DFT results

MgZr (P4/nmm, tetragonal) by DFT (r2SCAN) => net spin moment 0.00 μB per atom
CaTiN2 (P4/nmm, tetragonal) by DFT-PBE => net spin moment 0.00 μB per atom
ScZrNi (P4/mbm) by DFT-PBE => net spin moment 0.00 μB per atom
Re5RuB2 (Cm) by DFT (r2SCAN) => net spin moment 0.00 μB per atom
PtAu (R3m, rhombohedral) by DFT (r2SCAN) => net spin moment 0.06 μB per atom
RbTlNi4S4 (P4/mmm, tetragonal) by r²SCAN+rVV10 (remark: the magnetic order is undecided) => net spin moment 0.51 μB per atom
NaNbTe2 (P63/mmc, hexagonal) by DFT-PBEsol => net spin moment 0.00 μB per atom
CsRb3(CN2)2 (P-3m1, trigonal) by DFT (r2SCAN) => net spin moment 0.00 μB per atom
K2SrI4 (Imma) by r²SCAN+rVV10 => net spin moment 0.00 μB per atom
SiB2O5 (Cc, monoclinic) by DFT (r2SCAN) => net spin moment 0.00 μB per atom
MnFeCoSi (P42/mmc, tetragonal) by DFT (r2SCAN) => net spin moment 1.00 μB per atom; vs measured: MnFeCoSi (F-43m): saturation moment per atom 0.8825 μB (single crystal, 50 K, magnetometry)
Dy2SiTe (R-3m, rhombohedral) by DFT-PBEsol (remark: 4f moments left out) => net spin moment 0.00 μB per atom
CsLiPb2 (I-42d, tetragonal) by DFT (r2SCAN) => net spin moment 0.00 μB per atom
Zr5Ti3Mo2Cu2 (P4/mmm, tetragonal) by DFT (r2SCAN) (remark: the magnetic order is undecided) => net spin moment 0.00 μB per atom
CrMnAs2 (Pmc21, orthorhombic) by DFT-PBE => net spin moment 0.99 μB per atom
LaPtSi (Imm2, orthorhombic) by DFT (r2SCAN) => net spin moment 0.00 μB per atom
MoN (P-6m2) by DFT-PBEsol => net spin moment 0.00 μB per atom
Zr3NiC4 (Immm, orthorhombic) by DFT (r2SCAN) => net spin moment 0.05 μB per atom
YCuS2 (P212121, orthorhombic) by DFT (r2SCAN) => net spin moment 0.00 μB per atom
Nb2CBi MAX phase by DFT (r2SCAN) => net spin moment 0.00 μB per atom
ZnBeGe2N4 (Pmm2, orthorhombic) by r²SCANh => net spin moment 0.00 μB per atom
PrFeSi2 (Cmcm, orthorhombic) by DFT-PBE (remark: 4f moments left out) => net spin moment 0.00 μB per atom
Lu3O3(BO3) (C2/m, monoclinic) by r²SCAN+rVV10 => net spin moment 0.00 μB per atom
Li5CuTe3 (P3m1, trigonal) by HSEsol => net spin moment 0.00 μB per atom